ordered PtGe₀.₅Si₀.₅ (Pmma) was studied in LDA, where its D(E) averaged from about 0.2 eV below to about 0.2 eV above EF equals 0.169 states/eV per atom.

GaN (P63/mmc) was studied in optB88-vdW, where its V/N equals 16.1 A^3/atom. When GaN (P63mc) is measured, the volume is 11.52 Å³/atom (diffraction).